Simulation summary

LDA gives VRuO4 [#65] a D_calc of 6.215 g cm⁻³, a mean nearest-neighbor separation of 1.882 angstrom, a cell length a of 6.455 angstrom, a b-axis length of 6.554 angstrom, a c of 2.729 angstrom and an average V-site bond length (6 nearest neighbors) of 1.873 angstrom.
PBE+D3(BJ) predicts that PtS2 [#186] has a D_calc of 7.748 g cm⁻³, a mean nearest-neighbor separation of 2.388 angstrom, a cell length a of 3.553 angstrom, a c of 10.16 angstrom and an average Pt-site bond length (6 nearest neighbors) of 2.389 angstrom. As measured, PtS2 (hexagonal, P-3m1) has a density of 7.66 g/cm³ (powder).
PBEsol gives GaAl5N3As3 [#156] a D_calc of 4.109 g cm⁻³, a mean nearest-neighbor separation of 2.066 angstrom, a cell length a of 3.538 angstrom, a c of 17.57 angstrom and an average As-site bond length (4 nearest neighbors) of 2.358 angstrom.
PBEsol predicts that ordered BaHf0.5Zr0.5O3 [#225] has a D_calc of 7.359 g cm⁻³, a mean nearest-neighbor separation of 2.249 angstrom, a cell length a of 8.330 angstrom and an average Ba-site bond length (3 nearest neighbors) of 2.945 angstrom.
PBE gives FeNiCl4 [#65] a D_calc of 3.529 g cm⁻³, a mean nearest-neighbor separation of 2.396 angstrom, a cell length a of 8.136 angstrom, a b-axis length of 8.367 angstrom, a c of 3.544 angstrom and an average Cl-site bond length (3 nearest neighbors) of 2.435 angstrom.
PBEsol gives CsW2P2 [#139] a D_calc of 8.385 g cm⁻³, a mean nearest-neighbor separation of 2.709 angstrom, a cell length a of 3.759 angstrom, a c of 15.77 angstrom and an average W-site bond length (4 nearest neighbors) of 2.511 angstrom.
PBEsol gives RuAl2 [#123] a D_calc of 5.185 g cm⁻³, a mean nearest-neighbor separation of 2.527 angstrom, a cell length a of 4.181 angstrom, a c of 2.840 angstrom and an average Ru-site bond length (10 nearest neighbors) of 2.590 angstrom. In the lab, RuAl2 (Fddd) shows a density of 6.206 g/cm³ (X-ray).
PBE predicts that CoCu2Ag3In6 [#10] has a D_calc of 7.881 g cm⁻³, a mean nearest-neighbor separation of 2.736 angstrom, a cell length a of 5.491 angstrom, a b-axis length of 9.313 angstrom, a c of 5.647 angstrom and a cell angle beta (conventional cell) of 119.0 degrees.
r2SCAN predicts that Mg2Co3Cu3C2 [P-4m2] (remark: doubtful: a missing or small moment may come from starting with too little spin, or none) has a D_calc of 6.553 g cm⁻³, a mean nearest-neighbor separation of 2.053 angstrom, a cell length a of 3.830 angstrom, a c of 7.603 angstrom and an average Cu-site bond length (2 nearest neighbors) of 1.921 angstrom.
PBEsol gives K4PbP2 [#166] a D_calc of 2.724 g cm⁻³, a mean nearest-neighbor separation of 3.033 angstrom, a cell length a of 5.603 angstrom, a c of 28.63 angstrom and an average Pb-site bond length (2 nearest neighbors) of 2.640 angstrom.
PBE predicts that HfGeSi4N8 [#160] has a D_calc of 5.850 g cm⁻³, a mean nearest-neighbor separation of 1.872 angstrom, a cell length a of 5.725 angstrom and an average Hf-site bond length (6 nearest neighbors) of 2.097 angstrom.
r2SCAN gives KCoF3 [#123] (at 1.5 GPa) a D_calc of 3.988 g cm⁻³, a mean nearest-neighbor separation of 2.169 angstrom, a shortest bond length from K to its first coordination sphere of 2.827 angstrom, a longest K bond length in the first coordination shell of 2.841 angstrom and a volumetric change of -1.628 %. Experimentally, KCoF3 (cubic perovskite, Pm-3m) at ambient pressure has a density of 3.821 g/cm³ (298 K, X-ray density).
PBEsol gives CoNiCuAl3 [#99] a D_calc of 6.068 g cm⁻³, a mean nearest-neighbor separation of 2.474 angstrom, a cell length a of 2.867 angstrom, a c of 8.729 angstrom and an average Co-site bond length (14 nearest neighbors) of 2.631 angstrom.
PBE gives YGa5 [#191] a D_calc of 5.962 g cm⁻³, a mean nearest-neighbor separation of 2.851 angstrom, a cell length a of 5.575 angstrom, a c of 4.528 angstrom and an avg. 1NN shell distance (Ga site) of 2.781 angstrom.
PBE predicts that AgCuNiAl [#216] has a D_calc of 7.825 g cm⁻³, a mean nearest-neighbor separation of 2.607 angstrom, a cell length a of 6.020 angstrom and an average Al-site bond length (8 nearest neighbors) of 2.607 angstrom.
LDA gives TaWCrC [#164] a D_calc of 14.17 g cm⁻³, a mean nearest-neighbor separation of 2.251 angstrom, a cell length a of 2.974 angstrom, a c of 13.12 angstrom and an average W-site bond length (3 nearest neighbors) of 2.120 angstrom.
PBEsol gives ordered Cd0.5Zn0.5S [#156] (P3m1 chemical order, 12% hetero-pairs) a D_calc of 4.577 g cm⁻³, a mean nearest-neighbor separation of 2.398 angstrom, a cell length a of 3.937 angstrom and a c of 26.15 angstrom.
PBE gives cubic VFeSb a D_calc of 7.811 g cm⁻³, a mean nearest-neighbor separation of 2.508 angstrom, a cell length a of 5.793 angstrom and an average V-site bond length (4 nearest neighbors) of 2.508 angstrom. Experimentally, it has a = 5.826 Å (polycrystal, 300 K, powder XRD).
PBE predicts that ScLuAl2O6 [#164] has a D_calc of 5.574 g cm⁻³, a mean nearest-neighbor separation of 1.934 angstrom, a cell length a of 3.316 angstrom, a c of 11.57 angstrom and an average Sc-site bond length (6 nearest neighbors) of 2.155 angstrom.
r2SCAN predicts that CO2 [#180] has a D_calc of 3.017 g cm⁻³, a mean nearest-neighbor separation of 1.387 angstrom, a cell length a of 4.255 angstrom, a c of 4.635 angstrom and a d_min(C–any atom) of 1.387 angstrom. In the lab, CO2 (cubic, Pa-3) shows a density of 1.56 g/cm³ (194 K).
rev-vdW-DF2 gives ordered MnS0.5Se0.5 [#99] a D_calc of 5.276 g cm⁻³, a mean nearest-neighbor separation of 2.272 angstrom, a cell length a of 3.533 angstrom, a c of 5.572 angstrom and an average Mn-site bond length (8 nearest neighbors) of 2.401 angstrom.
PBEsol predicts that TaSiC2 [#156] has a D_calc of 7.998 g cm⁻³, a mean nearest-neighbor separation of 1.963 angstrom, a cell length a of 3.197 angstrom, a c of 10.93 angstrom and an average Ta-site bond length (4 nearest neighbors) of 2.061 angstrom.
PBEsol gives TiNbRu4RhAl3 [Amm2] a D_calc of 8.691 g cm⁻³, a mean nearest-neighbor separation of 2.557 angstrom, a cell length a of 3.071 angstrom, a b-axis length of 4.282 angstrom, a c of 21.18 angstrom and an average Rh-site bond length (14 nearest neighbors) of 2.817 angstrom.
PBEsol gives Li2ZnHfH8 [#2] (at 5 GPa) a D_calc of 4.644 g cm⁻³, a mean nearest-neighbor separation of 1.795 angstrom and an average Hf-site bond length (9 nearest neighbors) of 1.968 angstrom.